Compound  Symmetry  System  Theory  Formation energy from the elements [eV atom⁻¹]  lab value
MnFeRu2Al2  P4/mmm  -  r²SCAN  -0.37  -
monoclinic Y₂MnMoO₆  P2₁/c  -  r2SCAN+U  -2.99  -
triclinic Ag₂ZnPtS₄  P1  -  r2SCAN+rVV10  -0.40  -
tetragonal LaCuSiTe₄  P4/nmm  -  r2SCAN+rVV10  -0.48  -
tetragonal CsBiMoSe₅  P4/nmm  -  r²SCAN  -0.40  -
triclinic V₂MoO₇  P1̄  -  r2SCAN+U+rVV10  -2.18  -
tetragonal ScZrF₇  I4/mmm  -  r2SCAN+rVV10  -4.07  -
trigonal Zr₂OSe₃  P3̄m1  -  r2SCAN+rVV10  -2.10  -
Sr3Y2Si3  Pc  -  r²SCAN  -0.59  -
rhombohedral NaAgF₂  R3̄m  -  r²SCAN  -2.03  -
cubic Mn₃Ge  Pm3̄n  -  r²SCAN  -0.08  -
Ba3B2  I4/mmm  -  r²SCAN  -0.02  -
Li11MgFe12Se12S12  C2  -  r2SCAN+rVV10  -0.84  -
YNiInO5  Pbam  no spin  r2SCAN+U  -2.12  -
monoclinic Cd₃TeO₅  P2₁  -  r2SCAN+rVV10  -1.21  -
Fe3Al  Pm-3m  -  r²SCAN  -0.11  Fe3Al (Fm-3m): formation enthalpy -78 kJ/mol (assessed experimental data)